Computed values

Se (Cmme) by HSE06+D3(BJ) => mean atomic volume 28 Å³/atom; vs experiment: Se (P21/c): volume 28.47 Å³/atom (173 K, diffraction)
Pb4CdS3Se2 (R3m), (11-20)-plane biaxial strain: +1.5% by DFT (r2SCAN) => mean atomic volume 27 Å³/atom
moncheite (PtTe2), (0001)-plane biaxial strain: -1% by DFT (PBEsol) (remark: doubtful: it relaxed to a cell whose proportions differ from the given one's by over 8%) => mean atomic volume 24 Å³/atom; vs experiment: unstrained PtTe2 (P-3m1): volume 24.43 Å³/atom (diffraction)
NaAlS2 (R3m) by hybrid DFT (HSE06) => mean atomic volume 19 Å³/atom
In4Al3N2As5 (R3m) by DFT (r2SCAN) => mean atomic volume 22 Å³/atom
Au6Sn2Bi3Sb (Amm2), +1.6% uniaxial strain along [001] by PET-MAD-S 1.6 (machine-learned potential) => mean atomic volume 25 Å³/atom
PbAg2GeO4 (I222), 8 GPa by SevenNet-0 (machine-learned potential) => mean atomic volume 14 Å³/atom
In5AlP6 (Pm), (010)-plane biaxial strain: +2.25% by DFT (PBEsol) => mean atomic volume 25 Å³/atom
TiPt8 (I4/mmm), +1% strain applied along the [001] axis by DFT (r2SCAN) => mean atomic volume 15 Å³/atom; vs experiment: unstrained TiPt8 (I4/mmm): volume 14.96 Å³/atom (diffraction)
ScCrC2 (P4/nmm) by DFT (PBEsol) => mean atomic volume 10 Å³/atom
CS14 (R-3m), +3% biaxial strain in the (0001) plane by rVV10 => mean atomic volume 26 Å³/atom; vs experiment: unstrained CS14 (R-3m): volume 25.30 Å³/atom (diffraction)
AgCu2In5 (Cm) by DFT (r2SCAN) => mean atomic volume 21 Å³/atom
LaCo4Si (Cmmm) by DFT (PBEsol) => mean atomic volume 14 Å³/atom
cubic inverse perovskite Ca3GeO, 3 GPa by DFT (PBEsol) => mean atomic volume 20 Å³/atom; vs experiment: Ca3GeO (Pm-3m) at ambient pressure: volume 21.14 Å³/atom (diffraction)
Mg2Ir3Ga (R-3m) by hybrid DFT (HSE06) => mean atomic volume 16 Å³/atom
Fe4CoAl2 (R-3m), 6 GPa by DFT (PBEsol) => mean atomic volume 11 Å³/atom
Sn3GeO8 (Pmmm), -0.5% biaxial strain in the (010) plane by rigid-ion Morse (force field) => mean atomic volume 11 Å³/atom
Cr3FeCo4 (I4/mmm) by DFT (PBEsol) (remark: doubtful) => mean atomic volume 10 Å³/atom
V3Cr3Ge2 (R32), (0001)-plane biaxial strain: +1.6% by DFT (PBEsol) => mean atomic volume 12 Å³/atom
W2Ru7Co (P3m1) by PET-OMat-S (machine-learned potential) => mean atomic volume 14 Å³/atom
TiMo2CrN4 (P3m1) by DFT (r2SCAN) => mean atomic volume 9 Å³/atom
Ga6NP5 (P3m1), (0001)-plane biaxial strain: +0.5% by PET-OMat-S (machine-learned potential) => mean atomic volume 19 Å³/atom
InGa6As5Bi2 (Imm2), (001)-plane biaxial strain: +2.25% by DFT (PBEsol) => mean atomic volume 26 Å³/atom
Mn3Se4 (P6_3/m), ISPIN = 1 by DFT (r2SCAN) => mean atomic volume 18 Å³/atom
Nb2Ru (I4/mcm) by DFT (PBEsol) => mean atomic volume 17 Å³/atom
Ag3P11 (Cm), +2% biaxial strain in the (100) plane by PET-OMat-S (machine-learned potential) => mean atomic volume 21 Å³/atom; vs experiment: unstrained Ag3P11 (Cm): volume 20.31 Å³/atom (diffraction)
Mg2Co2CuO5 (Amm2) by DFT (r2SCAN) => mean atomic volume 10 Å³/atom
C2H6Hg2O6Te2 (C2/c), at 6 GPa by rVV10 => mean atomic volume 11 Å³/atom
Zn2WO4 (C2/c) by hybrid DFT (HSE06) => mean atomic volume 14 Å³/atom
Nb4InAlC2 (P-6m2) by SOGGA => mean atomic volume 15 Å³/atom
Hf2Zr2C3O (R-3m), 15 GPa by hybrid DFT (HSE06) => mean atomic volume 12 Å³/atom
CaIrGaSn (Cmc2_1), 1 GPa by DFT (r2SCAN) => mean atomic volume 20 Å³/atom